Within PBEsol, hexagonal Ni$_4$GeSi (space group P$\bar{6}$) is found to have a mean atomic volume of 11 Å^3/atom. orthorhombic HfNbTi$_2$O$_8$ (space group Cmm2) ([100] axis strained uniaxially by -1%) was studied in MACE-MPA-0 (machine-learned potential), where its mean atomic volume equals 12 Å^3/atom. rhombohedral YAl$_3$O$_6$ (space group R3) was studied in SevenNet-l3i5+D3(BJ) (machine-learned potential), where its mean atomic volume equals 10 Å^3/atom. Within PBE, rhombohedral InGa$_2$AlO$_6$ (space group R3) ([0001] axis strained uniaxially by +2%) is found to have a mean atomic volume of 11 Å^3/atom. B2 RuAl (-0.75% isotropic strain within the (111) plane) was studied in PBEsol, where its mean atomic volume equals 13 Å^3/atom. In the lab, unstrained RuAl (Pm-3m) shows a volume of 13.39 Å³/atom (diffraction). Within PET-MAD-S 1.6 (machine-learned potential), 2H delafossite CuAlO$_2$ (+1.2% isotropic strain within the (0001) plane) is found to have a mean atomic volume of 10 Å^3/atom. When unstrained CuAlO2 (P63/mmc) is measured, the volume is 9.99 Å³/atom (diffraction). tetragonal Na$_3$VO$_4$ (space group I$\bar{4}$2m) was studied in PBEsol, where its mean atomic volume equals 15 Å^3/atom. Cs2S3 (space group Cmc21) was studied in PET-OMat-S (machine-learned potential), where its mean atomic volume equals 37 Å^3/atom. In the lab, Cs2S3 (Cmc21) shows a volume of 34.21 Å³/atom (diffraction). Within PBE, orthorhombic CoAgGa$_2$ (space group Amm2) is found to have a mean atomic volume of 17 Å^3/atom. Within r2SCAN, inverse Heusler Mn$_2$CoSi (remark: doubtful) is found to have a mean atomic volume of 12 Å^3/atom. orthorhombic CoNi$_3$Si$_8$ (space group Cmmm) was studied in GFN1-xTB (tight binding), where its mean atomic volume equals 15 Å^3/atom. orthorhombic WMo (space group Cmmm) (-1.5% isotropic strain within the (001) plane) was studied in PBEsol, where its mean atomic volume equals 15 Å^3/atom. Within PBEsol, SnRuSr2O6 (space group I4/m) is found to have a mean atomic volume of 13 Å^3/atom. tetragonal CdZnTe$_2$ (space group P4/mmm) was studied in PET-OMat-S (machine-learned potential), where its mean atomic volume equals 27 Å^3/atom. cubic LiRhAl$_2$ (space group Fm$\bar{3}$m) was studied in PBE, where its mean atomic volume equals 14 Å^3/atom. In experiments on it, the volume is 13.35 Å³/atom (diffraction). CuPt-ordered Ga2PAs (space group R3m) was studied in LDA, where its mean atomic volume equals 21 Å^3/atom.